First-principles data

At the SCAN+rVV10 level, CaZnOS (space group P6_3mc) (-1.5% [11-20] uniaxial strain) shows a strain energy per atom of 1.226 meV/atom and a stress along the uniaxial loading direction (positive for tension) of -1.606 GPa.

According to r²SCAN+rVV10, NaLi5Cl3Br3 (space group P1) (remark: doubtful) has a directional harmonic mean hole mass ⟨1/mh*⟩⁻¹ of 1.779 m0.

According to MEAM (force field), MoPt (space group Pmma) (-1% uniaxial strain along [001]) (remark: without LO-TO splitting) has an ω_max(Γ) of 341 1/cm.

According to MVS, YBS3 (space group C2/m) (+0.75% (001) biaxial strain) has a calculated bandgap of 2.04 eV.

According to GGA-PBEsol, Sn3P4 (space group P-43m) (fixed Ge3P4 cell) has a DOS within ~0.2 eV of EF of 0.122 states/eV per atom.

In experiments on KLaS2 (R-3m), the band gap is 3.82 eV (doped, band edge in photoluminescence excitation). According to GGA-PBEsol, KLaS2 (space group R-3m) (+1.5% [1-100] uniaxial strain) has a calculated bandgap of 2.54 eV.

According to r²SCAN, La2FeMo3C4 (space group C222) has an E_form of 0.04 eV atom⁻¹.

At the evGW0@r²SCAN level, ordered MgTe0.25Se0.75 (space group Pm-3m) shows a calculated bandgap of 2.60 eV.

At the HSE level, IrNiSn4 (space group P4/mmm) shows an E_form of -0.29 eV atom⁻¹.

According to TASK, LiTaSe2 (space group P-6m2) has a directional harmonic mean hole mass ⟨1/mh*⟩⁻¹ of 0.759 m0.

According to HSE, A15 Nb3Te has a DOS within ~0.2 eV of EF of 0.415 states/eV per atom.

At the SevenNet-0 (machine-learned potential) level, Ba2V2Se2OF2 (space group I4/mmm) (+0.75% [100] uniaxial strain) (remark: not the ground state) shows an atomic volume of 20.6 Å³/atom.